crystal & space group & case & method & remark & calculated band gap [eV] & measured \\
\hline
ZrHfSi2 & Pmmm & - & optB88-vdW & - & 0.00 & - \\
CdHgI4 & - & sheet & HSE06 & - & 2.22 & - \\
2H-SnS₂ & P3̄m1, No. 164 & applied [112̄0]–[0001] shear of +1.5% & GW (G₀W₀@PBE) & doubtful: the k-points may have missed a band edge, or a crossing of bands & 1.98 & unstrained SnS2 (2H, P-3m1): band gap 2.2 eV (indirect) \\
hexagonal Sc₂Zn₂O₅ & P6₃/mmc, No. 194 & (112̄0)-plane biaxial strain: -0.75% & PBEsol & - & 2.49 & - \\
trigonal In₃P₂As & P3m1, No. 156 & - & HSE06 & - & 0.97 & - \\
monoclinic NiPdSi₂ & P2₁/m, No. 11 & (001)-plane biaxial strain: +0.75% & WC & - & 0.00 & - \\
monoclinic PbLi₂GeS₄ & C2/m, No. 12 & - & PBEsol & - & 0.00 & PbLi2GeS4 (tetragonal, I-42m): band gap 2.41 eV \\
ordered SnTe₀.₅S₀.₅Se & - & two-dimensional crystal, biaxial in-plane strain ε = -0.75% & HSEsol & - & 0.00 & - \\
orthorhombic SnHfO₄ & Cmmm, No. 65 & -2.4% uniaxial deformation along [100] & HSE06@PBE & - & 4.35 & - \\
orthorhombic Zn₂MgO₃ & Imm2, No. 44 & - & PBE0@PBE & - & 3.98 & Zn2MgO3 (alloy, P63mc): band gap 3.99 eV (film, optical transmission) \\
orthorhombic ordered GeS₀.₅Se₀.₅ & Pmn2₁, No. 31 & (010)-plane biaxial strain: +2.4% & GW (G₀W₀@PBE) & - & 1.54 & unstrained GeS0.5Se0.5 (alloy, Pnma): band gap 1.38 eV (polarised absorption and photoreflectance) \\
hexagonal-diamond Ge & P6₃/mmc, No. 194 & +0.5% uniaxial deformation along [112̄0] & GFN1-xTB (tight binding) & - & 0.00 & - \\